Q: What does HSE03 give for BaCuZnAl (space group R3m)?
A: The average volume per atom is 25 A^3/atom.

Task: estimate the HSE06 result for LaCo2Ga (space group R-3m).
Answer: average volume per atom 21 A^3/atom

Task: estimate the PET-OMAD-S+D3(BJ) (machine-learned potential) result for BaSeS (space group Cmcm).
Answer: average volume per atom 27 A^3/atom

Q: What does r2SCAN+rVV10 give for Pb2In2STe4 (space group R3m)?
A: The average volume per atom is 31 A^3/atom.

Q: What does PBEsol give for GaN (space group P42/mnm)?
A: The average volume per atom is 12 A^3/atom.
In experiments on GaN (P63mc), the volume is 11.52 Å³/atom (diffraction).

Q: What does rSCAN give for SiGe5 (space group Imm2)?
A: The average volume per atom is 22 A^3/atom.

Q: What does r²SCAN give for CaLa2Se3 (space group P-3m1)?
A: The average volume per atom is 28 A^3/atom.

Task: estimate the r2SCAN+SOC result for V3AuCu (space group I4mm).
Answer: average volume per atom 14 A^3/atom

Task: estimate the PET-OMat-S (machine-learned potential) result for ordered Sc2Hf0.5Ti0.5Ir3 (space group C2/m) (-0.5% biaxial strain parallel to (100)).
Answer: average volume per atom 17 A^3/atom

Task: estimate the r²SCAN result for MnFe2Co3Si6 (space group C2/m) (remark: doubtful).
Answer: average volume per atom 10 A^3/atom

Q: What does SevenNet-0 (machine-learned potential) give for YbNi4Cd (space group F-43m) (-2% biaxial strain parallel to (111))?
A: The average volume per atom is 14 A^3/atom.

Q: What does PET-OMat-S (machine-learned potential) give for NiB (space group P21/m)?
A: The average volume per atom is 8 A^3/atom.
Measurements on NiB (Cmcm) find a volume of 8.02 Å³/atom (diffraction).